Calculated properties

r2SCAN predicts that CdZnS2 in #46 has a cell volume per atom of 22 Å³ per atom.
Measurements on CdTe (F-43m) find a volume of 34.01 Å³/atom (diffraction). PBEsol predicts that wurtzite CdTe in #186 has a cell volume per atom of 34 Å³ per atom.